Computed values

PBEsol gives the magnesium cadmium telluride MgCd2Te3 in Cmc21, #36 a volume of 33.9 Å³/atom. PBEsol predicts that Ti3ZrC4 in P-6m2 has a volume of 10.6 Å³/atom. PBEsol predicts that rock-salt SnTe (+3% strain applied along the [110] axis) has a volume of 31.2 Å³/atom. Experimentally, unstrained SnTe (Fm-3m) has a volume of 31.45 Å³/atom (diffraction). r2SCAN+D3(BJ) gives Ti2Mo2S5Te3 in P3m1 (+1.5% uniaxial strain along [1-100]) a volume of 21.3 Å³/atom. CHGNet 0.3.0 (machine-learned potential) predicts that SnPbZnMgS4 in P2/m, #10 (+1.2% strain applied along the [010] axis) has a volume of 21.3 Å³/atom. r2SCAN+SOC gives AuIn2Sn2Sb in R-3m a volume of 25.7 Å³/atom. r2SCAN predicts that ordered GaP0.75As0.25 in Pmm2, #25 has a volume of 20.8 Å³/atom. optB88-vdW gives PbSi5 in C2/m a volume of 23.3 Å³/atom. PET-OMAD-S+D3(BJ) (machine-learned potential) predicts that Ga5AlN6 in P3m1 has a volume of 11.0 Å³/atom. mBEEF predicts that Bi2O2Se in I4/mmm, #139 (at 5 GPa) has a volume of 17.6 Å³/atom. Experiment gives Bi2O2Se (I4/mmm) at ambient pressure a volume of 18.49 Å³/atom (diffraction). vdW-DF3-opt2 predicts that the mercury selenide HgSe in P42/mnm, #136 has a volume of 31.5 Å³/atom. As measured, HgSe (F-43m) has a volume of 28.07 Å³/atom (diffraction). GFN1-xTB (tight binding) gives wurtzite InAs in P63mc a volume of 28.1 Å³/atom. Experimentally, InAs (F-43m) has a volume of 27.79 Å³/atom (diffraction). r2SCAN predicts that the palladium fluoride PdF3 in R-3c, #167 has a volume of 13.2 Å³/atom. Experiment gives it a volume of 12.78 Å³/atom (diffraction). SevenNet-0 (machine-learned potential) predicts that the lanthanum tungsten fluoride LaWF6 in Fm-3m, #225 has a volume of 21.8 Å³/atom. r2SCAN+rVV10 gives GaSiTe in C2/m, #12 a volume of 26.6 Å³/atom. PBEsol predicts that Cd6SSe2Te3 in Pm, #6 has a volume of 30.3 Å³/atom. r2SCAN+D3(BJ) predicts that LaPdZn2Al intermetallic in Imm2, #44 has a volume of 19.3 Å³/atom. r2SCAN predicts that K2RbBiF6 in R3 (+1% biaxial strain in the (11-20) plane) has a volume of 20.9 Å³/atom. PBEsol predicts that La6Sb3Se2S in C2/m (-3% uniaxial strain along [010]) has a volume of 29.4 Å³/atom. HSE06 gives Hg4Ag2B2Se3S5 in P1, #1 a volume of 22.0 Å³/atom. PBEsol gives Ga2La2Te3Se in Pm, #6 a volume of 27.0 Å³/atom. SCAN predicts that the cesium platinum hydride Cs2PtH6 in Fm-3m, #225 has a volume of 19.7 Å³/atom. PBEsol gives PtRhCu6 intermetallic in P4/mmm, #123 a volume of 12.2 Å³/atom. Stillinger-Weber (force field) gives ordered ZnS0.25Te0.75 in Amm2, #38 a volume of 26.1 Å³/atom.